DFT results

We ran PBEsol on Pb2Cs2I3Br3 in Pmm2, No. 25 and found that its computed band gap Eg is 1.36 eV. Experimentally, Pb2Cs2I3Br3 (alloy, Pnma) has a band gap of 2.17 eV (film, 295 K, optical absorption).
We ran PBE on Sn2ZnHgO6 in R3, No. 146 and found that its average electron effective mass is 0.13 m₀.
We ran PBE on WMo3N4 in C2/m (+0.75% biaxial strain in the (001) plane) and found that its maximum distance from Mo to its first-shell neighbors is 2.202 Å and its relative change in the (001) interplanar spacing is -0.493 %.
We ran PBE on TiSi in Cmmm (+1% biaxial strain in the (100) plane) and found that its average volume per atom is 14.8 A^3/atom.
When beta-strontium disilicide in I41/amd, No. 141 (uniaxial strain ε = +1.2% along [001]) is calculated with PBE, the computed band gap Eg is 0.00 eV. In the lab, unstrained SrSi2 (P4332) shows a band gap of 0.04 eV (polycrystal, electrical transport).
When ScInAlN3 in C2/c is calculated with PBE, the ΔHf is -0.80 eV atom⁻¹.
We ran SevenNet-l3i5 (machine-learned potential) on TiNbPb2O6 in P4/mmm, No. 123 and found that its ΔHf is -2.12 eV atom⁻¹.
We ran SevenNet-l3i5 (machine-learned potential) on Pb4Zn4CoLu2 in Pmm2, No. 25 and found that its average volume per atom is 22.0 A^3/atom.